Within PBEsol, ordered Hf<sub>0.5</sub>Zr<sub>0.5</sub>O<sub>2</sub> (space group P-4m2, tetragonal) is found to have a calculated energy band gap of 4.26 eV.
ordered Ta<sub>1.5</sub>Nb<sub>0.5</sub>O<sub>5</sub> (space group Pm, monoclinic) (strained +1.5% in shear between [100] and [001]) was studied in HSE06@PBE, where its calculated energy band gap equals 4.00 eV.
Within PBEsol, ordered ZrGe<sub>0.5</sub>Si<sub>0.5</sub>O<sub>4</sub> (space group I-4, tetragonal) is found to have a calculated energy band gap of 4.10 eV.
Ta<sub>2</sub>TiVC<sub>4</sub> (space group Pmmm, orthorhombic) was studied in PBE, where its calculated energy band gap equals 0.00 eV.
Within r²SCAN+rVV10, LiCuH<sub>2</sub> (space group P4/mmm, tetragonal) is found to have a calculated energy band gap of 0.00 eV.
Within HSE06@PBE, calcite-type NaNO<sub>3</sub> (-2.4% equibiaxial strain in (0001)) is found to have a calculated energy band gap of 5.14 eV.
Within PBEsol, LuRu<sub>3</sub>B<sub>2</sub> (space group P6/mmm, hexagonal) (+3% equibiaxial strain in (0001)) is found to have a calculated energy band gap of 0.00 eV. In the lab, unstrained LuRu3B2 (P6/mmm) shows a band gap of 0 eV (a metal, no gap).
Within PBE, CrTaS4 (space group P-6m2) (+1.5% biaxial strain in the (0001) plane) is found to have a calculated energy band gap of 0.00 eV.